Simulation summary

HSE06 gives PbTa5 [Cmmm, #65] a formation energy of 0.08 eV/atom.

PET-OMAD-S (machine-learned potential) predicts that BaGe6 [Cmcm, #63] has a mean atomic volume of 23.5 Å^3/atom. Measurements on it find a volume of 22.73 Å³/atom (293 K, diffraction).

PBEsol+DMFT gives MnMg7O8 [P4/mmm, #123] (uniaxial strain ε = +0.5% along [110]) a max. long-lived d moment (PM state) of 4.817 Bohr magnetons and a largest instantaneous d-electron local moment of 4.835 Bohr magnetons.

OFR2 gives Pd2AgY3Si2Ge [Amm2, #38] a near-Fermi-level density of states (DOS, window half-width ≈ 0.2 eV) of 0.546 states/eV per atom.

PET-OMat-S (machine-learned potential) gives In3MgCa4 [R-3m, #166] a lowest optical phonon frequency at Γ (imaginary shown as negative) of 50.29 cm-1.

SG4 gives Pt7LuCa2P3 [I-4m2, #119] a mean atomic volume of 17.0 Å^3/atom.

PET-OMat-S (machine-learned potential) gives ordered BaZn3.5Cd0.5 [P-4m2, #115] (remark: doubtful: it relaxed to a cell whose proportions differ from the given one's by over 8%) a mean atomic volume of 23.6 Å^3/atom.

TASK predicts that C10H12Sb2O4 [P-1, #2] has an electron band mass of 1.57 m₀.

r2SCAN+D3(BJ) gives MoNb2Te6 [C2/m, #12] (-0.5% (100) biaxial strain) a lattice parameter along the a axis of 17.59 angstrom, a lattice parameter b of 3.617 angstrom, a lattice constant c of 8.038 angstrom, a mass density of 7.304 g/cm3, a mean nearest-neighbour (NN) spacing of 2.721 angstrom and a minimum distance from Nb to its nearest neighbors of 2.648 angstrom.

SevenNet-l3i5 (machine-learned potential) gives Ag2KPSe4 [I222, #23] a G_Hill of 7.56 GPa, a polycrystalline Young's modulus (Hill) of 20.10 GPa, a ν_VRH of 0.329, a longitudinal sound velocity v_l (polycrystalline) of 2.542 km/s, a v_t (polycrystal) of 1.282 km/s and a θ_D from the mean sound velocity of 142.4 K.

GAM gives TiCoNiZn [F-43m] (remark: without LO-TO splitting) a highest optical phonon frequency at Γ of 274 cm-1.

PBEsol predicts that NiPt4Fe5 [P4/mmm, #123] (uniaxial strain ε = +0.75% along [001]) has a lattice parameter along the a axis of 2.653 angstrom, a lattice constant c of 18.44 angstrom, a mass density of 14.31 g/cm3, a mean nearest-neighbour (NN) spacing of 2.606 angstrom, a minimum distance from Fe to its nearest neighbors of 2.498 angstrom and a longest center-to-vertex distance in the Fe coordination polyhedron of 2.667 angstrom.

r2SCAN+SOC predicts that Lu8O8H7F [R3m, #160] (P = 5 GPa) has a calculated smallest valence-to-conduction band gap at the same k-point of 3.429 eV.

r2SCAN gives Cu4BaSe3 [Cmcm, #63] (remark: doubtful: the gap is so narrow that the bands may be crossed or inverted) a calculated band gap of 0.13 eV.

LAK gives Ru8W [I4/mmm, #139] a near-Fermi-level density of states (DOS, window half-width ≈ 0.2 eV) of 1.041 states/eV per atom.

MACE-MPA-0 (machine-learned potential) gives Sn2AgCo9 [P-3m1, #164] a formation energy of 0.22 eV/atom.

PBEsol gives Co2FeHf3 [P-3m1, #164] (shear strain of +2.25% between the [11-20] and [1-100] directions) a total magnetic moment per atom of 0.30 μB per atom.

TASK predicts that CaAsP2 [P-1] has a calculated smallest valence-to-conduction band gap at the same k-point of 1.429 eV.

vdW-DF-C09 gives CrFCl2 [Immm] a mean atomic volume of 17.5 Å^3/atom.

r2SCAN gives Mg4Pd3In [P4/mmm] a lattice parameter along the a axis of 4.480 angstrom, a lattice constant c of 6.798 angstrom, a mass density of 6.466 g/cm3 and a mean nearest-neighbour (NN) spacing of 2.770 angstrom.

r2SCAN predicts that Ta4Zr [I4/m] has a mean atomic volume of 19.0 Å^3/atom.

r2SCAN gives NbAs [I41md, #109] a mean atomic volume of 17.6 Å^3/atom. In experiments on it, the volume is 17.39 Å³/atom (diffraction).

SevenNet-0 (machine-learned potential) predicts that Pb6S2SeTe3 [C2/m, #12] (-0.75% (001) biaxial strain) has a mean atomic volume of 31.5 Å^3/atom.

PET-OMat-S (machine-learned potential) gives Ta3Co [Cmcm] a bulk modulus B_0 of 192 GPa.